DFT results

At the HSE06 level, a two-dimensional (2D) nanosheet of ordered TiCl₁.₅Br₁.₅ (biaxially strained in plane by +1%) shows a largest local spin magnetic moment μ_spin of 0.909 μB.
According to PET-OMat-S (machine-learned potential), ScTe₂Sb₃Se [R3m, No. 160] ((10-10) plane strained biaxially by -3%, remaining dimensions unchanged) has an E(ε) − E(0) of 17.90 meV per atom and an average in-plane stress (tensile positive) of -3.629 GPa.
According to LDA, magnesium sulfide [P6₃mc, No. 186] has an electron band mass of 0.24 m_e.
According to PBEsol, MgV₂O₄ [I4₁/amd, No. 141] has a volume per atom of 10.3 A^3/atom. Measurements on MgV2O4 (Fd-3m) find a volume of 10.66 Å³/atom (diffraction).
At the r²SCAN level, a two-dimensional (2D) nanosheet of ordered SnSe₀.₅S₁.₅ shows a theoretical minimum vertical band gap of 1.548 eV.
According to PBE, a two-dimensional (2D) nanosheet of diphosphorus triselenide (in-plane uniaxial ε = +1%, ⊥ shortest lattice translation) (remark: doubtful: it relaxed to a cell whose proportions differ from the given one's by over 8%) has an electron band mass of 1.24 m_e.
According to r²SCAN, YPdGa₂ [Cmmm, No. 65] (remark: doubtful: it includes the strain energy of another functional's geometry) has an E_f of -0.82 eV/atom.
At the rVV10 level, Bi8Se3S [P3m1] shows an E_f of -0.18 eV/atom.
At the HSE06@PBE level, magnesium silicide [Fm-3m, No. 225] shows a theoretical minimum vertical band gap of 2.591 eV. When it is measured, the smallest direct gap is 2.17 eV (roughly, at 77 K, by reflectivity).
According to HSE06@PBE, ordered In₀.₅GaAl₀.₅Se₃ [Cm, No. 8] has a theoretical minimum vertical band gap of 1.328 eV.
According to PBE, B2 InRh has a density of states within about 0.2 eV of the Fermi energy of 0.553 states/eV per atom and a Fermi velocity averaged over the Fermi surface of 3.887 10⁵ m/s.
At the AM05 level, ScMg3 [Pm-3m] (remark: doubtful) shows a Fermi velocity averaged over the Fermi surface of 4.311 10⁵ m/s.
According to AM05, AlB2-type chromium diboride [P6/mmm, No. 191] (at 16 gigapascals) has a total magnetic moment per atom of 0.02 μ_B/atom.
According to PBEsol, GeSbCl [P3m1, No. 156] has an E_f of -0.06 eV/atom.
According to PBE, Zr2V12Fe5 [R-3m] has a largest local spin magnetic moment μ_spin of 2.040 μB.
According to PET-OMat-S (machine-learned potential), Cd5ZnS3Se3 [P3m1] (-1% biaxial strain in the (0001) plane) has an E(ε) − E(0) of 1.390 meV per atom and an average in-plane stress (tensile positive) of -0.836 GPa.
According to r²SCAN, ordered Al₀.₂₅Ga₀.₇₅Sb₀.₂₅P₀.₇₅ [R3m, No. 160] has a volume per atom of 22.5 A^3/atom.
At the PBEsol level, KNaMgF₄ [I4mm, No. 107] (ε_biax = -1.2% in the (001) plane) shows a relative change in the (001) interplanar spacing of 0.748 %.
At the PBE level, TiVO4 [I-4m2] shows a volume per atom of 11.3 A^3/atom.
According to r²SCAN, YSc₂Ga₂N₅ [Imm2, No. 44] has a longest Y–neighbour distance in the first coordination sphere of 2.398 Å.
According to PBEsol, HfSi5N8 [I-4] (on the lattice of HfGe5N8) (remark: doubtful) has a hole eff. mass (directional harmonic avg.) of 2.658 m_e.
According to PBEsol, sulvanite-type copper tantalum selenide (uniaxial [111] strain of +2.4%) has a volume per atom of 22.1 A^3/atom.
According to PBEsol, Hf₂TaNi₂Si₃ [Cm, No. 8] (ε_biax = -2.4% in the (001) plane) has a longest Ta–neighbour distance in the first coordination sphere of 3.460 Å and a relative change in the (001) interplanar spacing of 2.094 %.
According to rev-vdW-DF2, PbGeO₂ [Cm, No. 8] (at 2 gigapascals) has a longest Ge–neighbour distance in the first coordination sphere of 1.978 Å and a volumetric strain of -6.345 %.
At the PBEsol level, Sb2AlNP2 [P3m1] shows an E_f of 0.20 eV/atom.
At the LDA (VWN) level, a two-dimensional (2D) nanosheet of MoTaSe₄ shows a density of states within about 0.2 eV of the Fermi energy of 0.593 states/eV per atom.
At the LDA level, MnPtAgPb [F-43m] shows a total magnetic moment per atom of 1.02 μ_B/atom.
According to r²SCAN, C15 CaPd₂ [Fd-3m, No. 227] (at 6 gigapascals) (remark: without LO-TO splitting) has a highest Γ-point phonon frequency of 281 cm⁻¹.
At the PBEsol level, PbZnS₂ [P-4m2, No. 115] shows an E_f of -0.47 eV/atom.
According to PBE+D3(BJ), Ga2AlPAs2 [Pm] (+2% biaxial strain in the (001) plane, other dimensions held) has a hole eff. mass (directional harmonic avg.) of 0.141 m_e.
According to LDA, ordered Sn₀.₅Ge₀.₅Se [P2₁/m, No. 11] has a theoretical bandgap of 0.48 eV.
At the r²SCAN level, a two-dimensional (2D) nanosheet of ordered W₀.₅Mo₀.₅S₂ (biaxially strained in plane by +1%) shows a theoretical bandgap of 1.54 eV.